formula & symmetry & system & theory & volume [Å³ per atom] & observed \\
\hline
Ba-Mg-In compound Ba$_2$MgIn$_3$ & Cm & -1.5% biaxial strain in the (001) plane & r2SCAN & 32.4 & - \\
As$_2$GaIn$_3$P$_2$ & Cm & - & SCAN+rVV10 & 25.3 & - \\
Sn2GeSi & P-6m2 & - & PBEsol & 27.7 & - \\
Ru-Co-Al compound Ru$_2$CoAl$_4$ & R-3m & - & rev-vdW-DF2 & 14.2 & - \\
CuGaInNaTe$_4$ & I-4 & - & PBEsol & 31.6 & - \\
Al2S2Se & Cc & - & PET-OMat-S (machine-learned potential) & 24.0 & - \\
Sn5Si7 & Cm & - & PET-OMAD-S (machine-learned potential) & 27.2 & - \\
In3Al4P4As3 & R3m & - & GFN1-xTB (tight binding) & 23.6 & - \\
Pt-Zn compound Pt$_7$Zn & Fm-3m & - & BEEF-vdW & 15.7 & - \\
PdO$_2$ (palladium oxide) & P-3m1 & - & PET-MAD-S 1.6+D3(BJ) (machine-learned potential) & 11.1 & - \\
C11b Ge$_2$Mo & - & -1.6% uniaxial strain along [001] & SevenNet-0 (machine-learned potential) & 15.4 & unstrained Ge2Mo (Pnma): volume 15.65 Å³/atom (diffraction) \\
Ba$_2$LaO$_6$Sb & R-3 & - & GAM & 16.6 & - \\